Within SCAN, cubic RuPdSi2 (Fm-3m, #225) is found to have a ΔEf of -0.3 eV/atom. Within TM, orthorhombic La2PtGe3 (Imm2, #44) (remark: doubtful: it includes the strain energy of another functional's geometry) is found to have a ΔEf of -1.0 eV/atom. Within MACE-MPA-0 (machine-learned potential), A15 Mo3Al (Pm-3n) is found to have a ΔEf of -0.2 eV/atom. ZrTiSi4 (Amm2) was studied in r2SCAN meta-GGA, where its ΔEf equals -0.6 eV/atom. Within optPBE-vdW, Sn2S3Se (P-3m1) is found to have a ΔEf of -0.5 eV/atom. LaPtCu2 (R3m) was studied in PET-OMat-S (machine-learned potential), where its ΔEf equals -0.5 eV/atom. trigonal HgBiP (P3m1, #156) was studied in DFT (PBEsol), where its ΔEf equals 0.1 eV/atom. Within mBEEF, tetragonal BaZrN2 (I-42d, #122) is found to have a ΔEf of -1.5 eV/atom. Within PET-OMat-S (machine-learned potential), tetragonal Hg5Zn2S7 (I-4m2, #119) is found to have a ΔEf of -0.3 eV/atom. Within vdW-DF-cx, rhombohedral KRb2BiF6 (R3, #146) is found to have a ΔEf of -2.9 eV/atom. Within DFT (PBEsol), PtAl (C2/m) is found to have a ΔEf of -1.0 eV/atom. As measured, PtAl (P213) has a formation enthalpy of -199.9 kJ/mol, or -1.036 eV/atom (quoted from the de Boer and Pretorius compilations). Within rSCAN, Ag2ZnGeTe4 (I-42m) (remark: doubtful: it includes the strain energy of another functional's geometry) is found to have a ΔEf of -0.2 eV/atom. tetragonal Rb2ZrClBr5 (I4mm, #107) was studied in DFT-LDA, where its ΔEf equals -2.0 eV/atom. Within HSE06 hybrid DFT, cubic Ta3In (Pm-3n, #223) (remark: doubtful: it includes the strain energy of another functional's geometry) is found to have a ΔEf of 0.1 eV/atom. Within PET-OMat-S (machine-learned potential), FeAlGe (P4/nmm) is found to have a ΔEf of -0.2 eV/atom. Within r2SCAN+rVV10, rhombohedral Sc4PdNi2Cu (R-3m, #166) is found to have a ΔEf of -0.5 eV/atom.